| Crystal | Symmetry | Case | Method | Theoretical smallest direct gap [eV] | experiment |
|---|---|---|---|---|---|
| α-Bi2SeO5 | Aem2 | -4.5% biaxial strain in the (100) plane | r2SCAN+D3(BJ) | 3.267 | - |
| KAgBr2 | P-3m1 | +1.5% biaxial strain parallel to (0001) | GW (G0W0@PBE) | 4.032 | - |
| LaInO3 | R-3c | uniaxially strained by -2% along [0001] | DFT (LDA) | 2.930 | - |
| TeO3 | R-3c | - | PBE+D4 | 1.403 | - |
| BeZn3S4 | P3m1 | -1% biaxial strain parallel to (11-20) | PBE0@PBE | 4.625 | - |
| ZrTiSn2S8 | C2/m | -1.2% biaxial strain parallel to (001) | HSE03 | 0.850 | - |
| KScSn2O6 | Amm2 | pressurized to 16 GPa | GLLB-SC | 5.634 | - |
| Rb4PdPtC4 | C2/m | - | DFT-PBE | 1.341 | - |
| Sr2ZnWO6 | Fm-3m | pressurized to 2 GPa | HSE06@PBE | 4.879 | - |
| brookite (TiO2) | - | under +1.8% shear between [010] and [001] | DFT-HSE06 | 3.802 | unstrained TiO2 (brookite, Pbca): band gap = 3.0 eV |
| cubic AlF3 | - | +1% biaxial strain parallel to (001) | DFT-PBEsol | 8.309 | unstrained AlF3 (R-3c): band gap = 11.0 eV (approximate value) |
| Ag3Cu3N2 | P-4m2 | uniaxially strained by +0.75% along [110] | DFT-PBE | 0.576 | - |
| CdHgSSe | Pmm2 | +3.6% biaxial strain in the (001) plane, other dimensions held | DFT-r2SCAN | 0.186 | - |
| InCl | Cmcm | uniaxially strained by -1.2% along [010] | LDA+SOC | 1.048 | - |
| Mg2CdZnO4 | P4mm | under uniaxial strain of +1.6% in the [110] direction, other dimensions fixed | PBE0@PBE | 4.251 | - |
| HfSnO4 | P2_1/m | - | DFT-PBE | 2.580 | - |
| alpha-quartz SiO2 | P3_221 | - | DFT (LDA) | 5.987 | SiO2 (P42/mnm): optical gap = 8.75 eV (single crystal, 290 K, optical absorption threshold) |
| GeSi2N4 | Imma | +1.6% biaxial strain parallel to (001) | HSE06@PBE | 3.101 | - |
| InAl2P3 | P3m1 | +1% uniaxial strain along [1-100] | GW (G0W0@PBE) | 2.365 | - |
| In2AlGaO6 | R3 | -2% biaxial strain parallel to (0001) | HSE06@PBE | 3.690 | - |
| GaN | - | isolated sheet | DFT-HSE06 | 3.684 | - |
| zinc-blende CdS | F-43m | -1.5% biaxial strain parallel to (001) | GW (G0W0@LDA) | 1.969 | unstrained CdS (zincblende, F-43m): band gap = 2.4 eV (300 K, direct) |
| ZrPtS4 | P2/m | - | GW (G0W0@PBE) | 1.385 | - |
| Mo4S3Se3Te2 | Pm | - | DFT (LDA) | 1.010 | - |